| Formula | Symmetry | System | Theory | ΔHf [eV atom⁻¹] | experiment |
|---|---|---|---|---|---|
| ZrNb2Te6 | C2/m | - | rev-vdW-DF2 | -0.57 | - |
| rocksalt ThN | #225 | without spin polarization | DFT-r2SCAN | -1.73 | ThN (Fm-3m): formation enthalpy -379 kJ/mol (298.15 K, derived from the decomposition pressure of Th3N4) |
| cubic GaMo4S8 | - | - | DFT-r2SCAN | -0.93 | - |
| In2 Mg3 S6 | #12 | - | DFT-r2SCAN | -1.21 | - |
| wurtz-stannite Li2CdGeO4 | - | - | DFT-r2SCAN | -1.94 | - |
| Bi4 O11 V2 | #14 | - | DFT-r2SCAN | -1.88 | - |
| Au4 Cd2 La1 | #139 | - | DFT-r2SCAN | -0.59 | - |
| ordered Mg0.8Hg0.2Se | #119 | - | r²SCAN+rVV10 | -1.20 | - |
| Bi24PtSb7Se48 | Cm | - | r²SCAN+rVV10 | -0.36 | - |
| Li5 S4 Y1 | #71 | - | DFT-r2SCAN | -1.71 | - |
| Ca35 N12 Ru1 Te18 | #1 | - | r²SCAN+rVV10 | -1.51 | - |
| pyrochlore Lu2Ti2O7 | - | - | DFT-r2SCAN | -3.60 | - |
| Ag2 Ge1 Hg1 S2 Se2 | #5 | - | HSE06+D3 | -0.26 | - |
| Pd1 Se2 | #205 | - | DFT-r2SCAN | -0.28 | - |
| Al5 Ti4 Zn1 | #83 | - | DFT-r2SCAN | -0.43 | - |
| apatite-type Sr5V3O12F | - | - | r²SCAN+rVV10 | -3.27 | - |